At the DFT (LDA) level, a neutral S interstitial in 2H-MoS2 (space group P63/mmc) (24-atom cell, S-rich) (remark: doubtful: it includes the strain energy of another functional's geometry) shows an E_f of 2.26 eV. At the DFT (LDA) level, ordered CdHf0.5Zr0.5O3 (space group R3, no. 146) shows an effective mass of electrons of 0.39 m_e. According to DFT (PBE), N substituting for O in Cu2O (space group Pn-3m) (12.5% N) has a lattice parameter along the a axis of 4.300 Å, an avg. dopant–NN distance (4 neighbors) of 1.818 Å and a volume change per atom of -0.621 %. According to PBE+D3(BJ), the point defect Te_{Br} in CdI2-type MgBr2 (-0.5% biaxial strain in the (0001) plane, 1/18 doping) has a total spin moment per cell of 0.998 Bohr magnetons and a largest local spin magnetic moment μ_spin of 0.381 Bohr magnetons. According to DFT (r2SCAN), a Heusler TiCo2Sn(110) slab (6.4 Å thin film) (remark: doubtful) has a net spin moment of 0.30 μB per atom. According to DFT (PBEsol), the (110) surface of MgZnO2 (space group P4/mmm) (6.3 Å film) has a surface energy per unit area of 1.09 J m⁻². According to PBE+rVV10L, a bcc Mo(110) slab (17.9 Å thin film) has an electron work function of 4.68 eV. Experiment gives it a work function of 4.95 eV ((110) face). According to DFT (PBEsol), Mg3As2 (space group Pn-3m, no. 224) has an extraordinary minus ordinary refractive index of 0.000.